{"formula": "MgHfTiO5", "sg": "Amm2", "case": "-1.2% uniaxial strain along [001]", "xc": "SevenNet-0 (machine-learned potential)", "E_strained − E_unstrained [meV atom⁻¹]": 1.033, "uniaxial stress σ (positive in tension) [GPa]": -2.177}
{"formula": "SnSi2Ge3", "sg": "Cm", "case": "atomic ordering with Cm symmetry", "xc": "r2SCAN meta-GGA", "atomic volume [Å³/atom]": 23.6}
{"formula": "Ga2Cu3ScO6", "sg": "C2/m", "xc": "SevenNet-0+D3(BJ) (machine-learned potential)", "K_0 [GPa]": 142}
{"formula": "MoNbTa2P4", "sg": "Pmm2", "xc": "PET-OMAD-S (machine-learned potential)", "remark": "without LO-TO splitting", "top zone-centre optical mode [cm^-1]": 409}
{"formula": "Cs2SiF6", "sg": "Fm-3m", "case": "+2% uniaxial deformation along [111]", "xc": "r2SCAN+D3(BJ)", "lowest zone-center optical phonon frequency (negative if imaginary) [cm^-1]": 66.06, "average ε_∞": 1.981, "long-wavelength index of refraction (isotropic average)": 1.408, "optical anisotropy Δn (n_e − n_o)": 0.000, "experiment": "unstrained Cs2SiF6 (cubic, Fm-3m): refractive index 1.391 (at 589 nm)"}
{"formula": "Al3PAs2", "sg": "P3m1", "case": "at the lattice parameters of Ga3PAs2", "xc": "DFT (PBEsol)", "average electron effective mass [m0]": 0.31}
{"formula": "Sn3SSe5", "sg": "P3m1", "xc": "PW91", "average electron effective mass [m0]": 0.29}
{"formula": "BiMn2AgO4", "sg": "P4/nmm", "xc": "r2SCAN meta-GGA", "maximum spin magnetic moment on a single atom [μ_B]": 4.370}
{"formula": "MoW2S3Se3", "case": "2D sheet, ε_yy = +2.4%, other strain components zero, y in-plane and ⊥ shortest lattice vector", "xc": "DFT (PBEsol)", "mean NN distance [angstrom]": 2.440, "height difference Δz between the highest and lowest atoms [angstrom]": 3.389, "distance from tungsten to the closest atom in its first coordination shell [angstrom]": 2.398, "distance from W to its farthest first-shell neighbor [angstrom]": 2.550}
{"formula": "Cr2HfTiN4", "sg": "P2/m", "case": "+3.6% shear strain between [100] and [010]", "xc": "DFT (PBE)", "mean NN distance [angstrom]": 2.097, "distance from hafnium to the closest atom in its first coordination shell [angstrom]": 2.170, "distance from Hf to its farthest first-shell neighbor [angstrom]": 2.204}
{"formula": "TaW2N3", "sg": "P-62c", "case": "-1.2% biaxial strain in the (0001) plane", "xc": "DFT (PBEsol)", "density of states within about 0.4 eV of the Fermi energy [states/eV per atom]": 0.421, "E_strained − E_unstrained [meV atom⁻¹]": 7.475, "average in-plane stress (σ_xx + σ_yy)/2 (tensile > 0) [GPa]": -9.991}
{"formula": "24R-SiC", "case": "P = 6 GPa", "xc": "non-SCC DFTB (tight binding)", "atomic volume [Å³/atom]": 10.3, "experiment": "SiC (24-layer polytype, R3m) at ambient pressure: volume 10.37 Å³/atom (diffraction)"}
{"formula": "NbHf2TiO8", "sg": "P2", "case": "+1.5% uniaxial deformation along [010]", "xc": "DFT (PBEsol)", "maximum spin magnetic moment on a single atom [μ_B]": 0.420, "E_strained − E_unstrained [meV atom⁻¹]": 0.839, "uniaxial stress σ (positive in tension) [GPa]": 1.721}
{"formula": "rhombohedral FeLaO3", "case": "nonmagnetic calculation", "xc": "WC", "remark": "doubtful: it includes the strain energy of another functional's geometry", "energy relative to the ferromagnetically initialized state [meV per Fe atom]": 326.3}
{"formula": "MoWSeTe3", "sg": "P3m1", "case": "(0001) biaxial strain, ε = -1%", "xc": "DFT-LDA", "average electron effective mass [m0]": 0.47}
{"formula": "Al2SnCuS5", "sg": "P3m1", "case": "P = 2 GPa", "xc": "rev-vdW-DF2", "calculated bandgap energy [eV]": 0.00}
{"formula": "ZrSi3O8", "sg": "Fmm2", "xc": "DFT (PBE)", "D_calc [g/cc]": 2.010, "mean NN distance [angstrom]": 1.651, "lattice constant a [angstrom]": 5.487, "unit-cell parameter b [angstrom]": 13.02, "lattice parameter c [angstrom]": 14.03, "mean Zr-site bond distance (CN = 4) [angstrom]": 1.949}
{"formula": "Mn2In2O7", "sg": "Fd-3m", "case": "nonmagnetic calculation", "xc": "LDA+U", "atomic volume [Å³/atom]": 10.1}
{"formula": "α-Zr", "sg": "P63/mmc", "xc": "r2SCAN meta-GGA", "density of states within about 0.2 eV of the Fermi energy [states/eV per atom]": 0.880, "Fermi velocity averaged over the Fermi surface [10⁵ m/s]": 3.722, "G_VRH [GPa]": 41.32, "aggregate Young's modulus Y (VRH) [GPa]": 108.3, "energy difference ΔE with respect to the P6/mmm phase [meV atom⁻¹]": 11.95, "ν_H": 0.311, "experiment": "shear modulus 36.4 GPa (single crystal, Hill average of measured single-crystal constants), Young's modulus 94.5 GPa (hexagonal, 298 K), Poisson's ratio 0.33 (α, hcp, polycrystal)"}
{"formula": "GeSi5N8", "sg": "R-3m", "xc": "GFN1-xTB (tight binding)", "remark": "doubtful", "m_h* (harmonic average over directions) [m0]": 3.046}
{"formula": "Cu2InGaSe4", "sg": "I-4", "xc": "DFT (PBEsol)", "lattice constant a [angstrom]": 5.674, "lattice parameter c [angstrom]": 11.38, "D_calc [g/cc]": 5.689, "mean NN distance [angstrom]": 2.426, "distance from selenium to the closest atom in its first coordination shell [angstrom]": 2.389, "distance from Se to its farthest first-shell neighbor [angstrom]": 2.604}
{"formula": "Al5Cu2Ag2Rh", "sg": "Cm", "case": "applied [001]–[010] shear of +4.5%", "xc": "DFT (PBE)", "mean NN distance [angstrom]": 2.526, "distance from silver to the closest atom in its first coordination shell [angstrom]": 2.611, "distance from Ag to its farthest first-shell neighbor [angstrom]": 2.932}
{"formula": "Sn2ZrHfPb4O12", "sg": "Amm2", "case": "(100) biaxial strain, ε = +1%", "xc": "PET-OMAD-S (machine-learned potential)", "E_strained − E_unstrained [meV atom⁻¹]": 2.206, "average in-plane stress (σ_xx + σ_yy)/2 (tensile > 0) [GPa]": 2.470}
{"formula": "PdSr2O3", "sg": "Immm", "case": "+2% uniaxial deformation along [001]", "xc": "r2SCAN meta-GGA", "lowest zone-center optical phonon frequency (negative if imaginary) [cm^-1]": -123.8}